First-principles data

compound, symmetry, system, method, remark, calculated band gap Eg [eV], experiment
cubic NaSb2, No. 227, fixed NaBi2 cell, MS2, -, 0.00, -
WMoO6, P21, +1.5% uniaxial strain along [010], PBEsol, -, 1.29, -
alpha-AuO2F6, -, P = 4 GPa, r2SCAN+D3(BJ), -, 0.00, -
rhombohedral Cd3Hg2Zn2Te7, No. 160, "biaxial ε∥ = +2.25%, (0001) plane", PW91, -, 0.28, -
monoclinic ordered In0.25Ga0.5Al0.25As, No. 8, -, HSE06@PBE, -, 1.08, -
trigonal ordered In0.25Ga0.75Se0.625S0.375, No. 156, "ε_[11-20] = -0.8%, uniaxial", HSE06@PBE, -, 1.55, -
tetragonal BaTiO3, P4mm, +1% biaxial strain in the (100) plane, PBE0, -, 4.07, BaTiO3 (P4mm): band gap 3.3 eV (n-type)
YLiH2F2, R3m, -, LDA, -, 3.18, -
trigonal IrPtO4, No. 164, "biaxial ε∥ = +1.6%, (0001) plane", WC, -, 0.00, -
rhombohedral PbSiSb2, No. 160, -, r2SCAN+rVV10, -, 0.00, -
orthorhombic ordered Tl3Si0.5Ge0.5F7, No. 65, -, BLYP, -, 3.64, -
Cu2InAlO4, P2/m, -0.8% biaxial strain in the (001) plane, LDA, -, 0.92, -
hexagonal GdZnTl, No. 194, "+1.6% biaxial strain parallel to (0001), zero out-of-plane strain", PBE+U, -, 0.00, -
hexagonal InGaO3, No. 194, "+1.6% biaxial strain parallel to (0001), zero out-of-plane strain", PBE0@PBE, -, 3.28, "unstrained InGaO3 (β-Ga2O3 type, C2/m): band gap 3.3 eV (approximate)"
tetragonal ordered Mg0.5Cd0.25Zn0.25O, No. 123, "biaxial ε∥ = -0.5%, (100) plane", HSE06@PBE, -, 1.60, -
rhombohedral Mg6WTeO12, No. 148, fixed Mg6TeSeO12 cell, PBE, -, 3.60, -
trigonal InBN2, No. 156, -, PBEsol, -, 0.81, -
monoclinic ordered Ga0.75Al0.25N, No. 8, -, PBE+D3(BJ), -, 2.29, "Ga0.75Al0.25N (alloy): optical gap 4.2 eV (film, nanostructure, 10 K, approximate absorption edge, waveguide layer in GaN quantum dot heterostructure, photoluminescence excitation)"
tetragonal YSiGeNbS8, No. 119, -, PBE, -, 0.50, -
Ca3SbN, Pm-3m, "+2% uniaxial strain along [110], other dimensions held", PBEsol, -, 0.32, -
cubic BaZrO3, Pm-3m, at 4.5 GPa, GW (G₀W₀@PBE), -, 4.59, "BaZrO3 (cubic perovskite, Pm-3m) at ambient pressure: band gap 5.3 eV"
rhombohedral ordered CdS0.6Se0.4, No. 160, "+2% biaxial strain parallel to (0001), zero out-of-plane strain", PBE0, -, 2.23, -
rutile GeO2, P42/mnm, -, PBE0, -, 4.27, "band gap 4.68 eV (rutile, 10 K, optical absorption)"
tetragonal ordered Hf0.5Ti0.5C, No. 123, -, PBE, -, 0.00, -
cubic LiCaPb2, No. 216, -, PW91, -, 0.00, -
Ti2SiGe, Pmmm, +3% biaxial strain in the (001) plane, LDA, -, 0.00, -
CuCr2O4, Fd-3m, -, r2SCAN, -, 0.00, -
CaSnS3, P4mm, -, PBE, -, 0.00, "CaSnS3 (orthorhombic, Pnma): band gap 1.72 eV (film)"
Cs2PbZnBr6, Pmm2, at 2 GPa, r2SCAN, -, 2.21, -
monoclinic ordered ZnGeSe1.5Te1.5, No. 8, fixed Zn2Si2Se3Te3 cell, PBE+D3(BJ), -, 0.00, -
ZrGeSi2O8, P3, at 4 GPa, PBE, -, 4.51, -
orthorhombic silver(III) oxide (Ag2O3), No. 43, -, GLLB-SC, "doubtful: the k-points may have missed a band edge, or a crossing of bands", 1.31, -